Formula, Space group, Method, Result, measured
Al₂GaScO₆, R3, SevenNet-l3i5 (machine-learned potential), average volume per atom 9.8 Å³ per atom, -
AuO₄I, I4̄2m, revPBE+D3(BJ), DOS near EF (about ±0.2 eV) 0.370 states/eV per atom, -
germanium selenide, F4̄3m, r2SCAN, energy per atom referenced to the R3m structure 315.4 meV/atom, -
cubic niobium carbide, -, PBEsol, incompressibility 321 GPa, "bulk modulus 281 GPa (powder, synchrotron X-ray diffraction in a diamond anvil cell to 38 GPa)"